MoTi2HfN4 [#123] / MACE-MPA-0 (machine-learned potential) / mean atomic volume: 10.4 Å^3/atom
PtSi5C5Sn [P3m1], +0.8% uniaxial strain along [1-100] / GGA-PBEsol / mean atomic volume: 12.4 Å^3/atom
PbCdCa [#189] / PBE+D3 / mean atomic volume: 27.8 Å^3/atom
La2PbSnO6 [R-3] / GGA-PBEsol / mean atomic volume: 15.9 Å^3/atom
AuI [#138] / optB88-vdW / mean atomic volume: 33.1 Å^3/atom; vs expt.: volume 32.48 Å³/atom (diffraction)
IrZn [#221] / PET-OMat-S (machine-learned potential) / mean atomic volume: 14.0 Å^3/atom
ordered PbZr0.5Hf0.5O3 [#160] / GGA-PBE / mean atomic volume: 14.8 Å^3/atom
Ni3IrGe2Si2 [#6], biaxial ε∥ = +1%, (001) plane / revPBE / mean atomic volume: 14.0 Å^3/atom
Sn2NaAs2 [#166] / GGA-PBE / mean atomic volume: 27.1 Å^3/atom; vs expt.: volume 25.55 Å³/atom (diffraction)
ordered Y2In2Al0.5Ga0.5N5 [#6] / PET-MAD-S 1.6 (machine-learned potential) / mean atomic volume: 12.7 Å^3/atom
V2CuS4 [#227], at 1.5 GPa / GGA-PBEsol / mean atomic volume: 16.2 Å^3/atom
rock-salt SnSe [Fm-3m] / RPBE / mean atomic volume: 28.8 Å^3/atom; vs expt.: volume 27.27 Å³/atom (diffraction)
rock-salt ScN [Fm-3m], -0.75% biaxial strain in the (001) plane / PET-MAD-S 1.6 (machine-learned potential) / mean atomic volume: 11.1 Å^3/atom; vs expt.: unstrained ScN (Fm-3m): volume 10.94 Å³/atom (diffraction)
VNb2TaC3 [#160] / GGA-PBE / mean atomic volume: 11.9 Å^3/atom
SiO2 [#33] / PBE+D3(BJ) / mean atomic volume: 14.4 Å^3/atom; vs expt.: SiO2 (P3221): volume 12.55 Å³/atom (diffraction)
SnTlCd2Ti12 [#187] / GGA-PBEsol / mean atomic volume: 17.4 Å^3/atom
NiW [#123], biaxial ε∥ = +0.8%, (001) plane / CHGNet 0.3.0 (machine-learned potential) / mean atomic volume: 13.3 Å^3/atom
ZnMg6O7 [#166], biaxial ε∥ = -1.2%, (0001) plane / GGA-PBE / mean atomic volume: 9.5 Å^3/atom
51R-SiC / EDIP (force field) / mean atomic volume: 10.4 Å^3/atom; vs expt.: volume 10.34 Å³/atom (51-layer polytype, diffraction)
Co8Mo3Ti [#115], biaxial ε∥ = -1%, (001) plane / PET-OMat-S (machine-learned potential) / mean atomic volume: 11.9 Å^3/atom
Ni2CoGeSi2 [#6], biaxial ε∥ = +3%, (001) plane / PET-OMat-S (machine-learned potential) / mean atomic volume: 12.2 Å^3/atom
InGa4P2Bi3 [R3m] / PET-MAD-S 1.6 (machine-learned potential) / mean atomic volume: 28.3 Å^3/atom
GaScO3 [#8], biaxial ε∥ = -1.6%, (010) plane / r²SCAN / mean atomic volume: 11.0 Å^3/atom
ordered Zr0.75Ti0.25O2 [#121], biaxial ε∥ = -1%, (110) plane / GGA-PBEsol / mean atomic volume: 10.9 Å^3/atom